Simulation summary

When monoclinic TiCs2F4Cl2 [C2/m, No. 12] is calculated with DFT (PBEsol), the V/N is 26.4 Å³/atom.
When KScTi2O6 [Imm2] is calculated with r2SCAN-L, the V/N is 11.2 Å³/atom.
We ran r2SCAN+D3(BJ) on orthorhombic Ga3YN4 [Pmm2, No. 25] and found that its V/N is 12.7 Å³/atom.
When monoclinic GaCl2Br [C2/m, No. 12] (P = 1.5 GPa) is calculated with r2SCAN+D3(BJ), the V/N is 27.2 Å³/atom.
We ran DFT (PBEsol) on tetragonal AgSc3Mg2 [P4/mmm, No. 123] and found that its V/N is 21.4 Å³/atom.
We ran DFT (r2SCAN) on 4H-zinc sulphide [P63mc, No. 186] and found that its V/N is 19.6 Å³/atom. When ZnS (P63mc) is measured, the volume is 19.81 Å³/atom (4-layer polytype, diffraction).
We ran OFR2 on NiSiGe [Pmn21] and found that its V/N is 14.3 Å³/atom.
When orthorhombic BaAl2O4 (barium aluminate) [Ama2, No. 40] (under biaxial strain of +1% in the (001) plane) is calculated with SCAN+rVV10, the V/N is 14.8 Å³/atom. When unstrained BaAl2O4 (P6322) is measured, the volume is 14.82 Å³/atom (diffraction).
We ran r2SCAN+rVV10 on NiHfN2 [I41/amd] (remark: not the ground state; doubtful) and found that its V/N is 10.2 Å³/atom.
When orthorhombic Al3PtRu2 [Cmmm, No. 65] (P = 4.5 GPa) is calculated with MS-B86bl, the V/N is 13.3 Å³/atom.
We ran WC on cubic TaAlPb2O6 [Fm-3m, No. 225] (under biaxial strain of -3% in the (001) plane) and found that its V/N is 11.7 Å³/atom.
When epsilon-titanium monoxide is calculated with DFT (r2SCAN), the V/N is 10.3 Å³/atom. When TiO (Fm-3m) is measured, the volume is 9.11 Å³/atom (diffraction).